First-principles data

| Crystal | Space group | Case | Theory | Volume per atom [Å3/atom] | experiment |
|---|---|---|---|---|---|
| 18R-ZnS | R3m | +1.5% biaxial strain in the (0001) plane | PET-MAD-S 1.6 (machine-learned potential) | 20 | unstrained ZnS (16-layer polytype, P63mc): volume 19.78 Å³/atom (diffraction) |
| GeSb2Te4 | R-3m | - | DFT (LDA) | 29 | - |